DFT results

We ran HSE06@PBE on rhombohedral LaAlO$_3$ and found that its theoretical E$_{gap}$ is 5.93 eV. When it is measured, the band gap is 5.6 eV (single crystal, optical measurement).
When HfVCSi [P4/mmm] is calculated with PBEsol, the θ$_D$ from elastic constants is 447.3 K.
We ran PBE+D3(BJ) on rock-salt LaS [Fm-3m] and found that its heat of formation is -2.33 eV/atom. In the lab, LaS (Fm-3m) shows a formation enthalpy of -472.4 kJ/mol (cubic, 298 K).
We ran PBE on cubic diamond (C) (ε$_{biax}$ = -1.6% in the (001) plane) and found that its average electron effective mass is 0.40 mₑ. When unstrained C (diamond, Fd-3m) is measured, the electron mass is 0.386 m_e (single crystal, conductivity, time-resolved cyclotron resonance).
We ran PBE+D3 on α-Li$_2$O (-3% (001) biaxial strain, out-of-plane dimension fixed) and found that its E(ε) − E(0) is 10.74 meV per atom and its mean in-plane stress σ$_∥$ (positive = tensile) is -7.660 GPa.
When tetragonal Nb$_2$RuCu [I4/mmm] is calculated with r2SCAN (remark: without LO-TO splitting), the top zone-centre optical mode is 247 cm^-1.
We ran r2SCAN on trigonal NiCuGa [P3m1] and found that its single-crystal elastic constant C13 is 106.3 GPa, its single-crystal elastic constant C33 is 279.6 GPa, its single-crystal elastic constant C44 is 48.25 GPa, its orientationally averaged unscreened plasma frequency is 5.965 eV, its ω$_p$ (basal plane) is 5.578 eV and its c-axis Drude plasma frequency is 6.672 eV.
When Zr2TaWN2 [P4mm] is calculated with PET-OMat-S (machine-learned potential), the single-crystal elastic constant C44 is 41.74 GPa, the ν$_H$ is 0.320, the longitudinal wave velocity of the polycrystalline aggregate is 4.408 km/s, the transverse acoustic velocity v$_T$ in polycrystalline form is 2.270 km/s and the θ$_D$ from elastic constants is 308.9 K.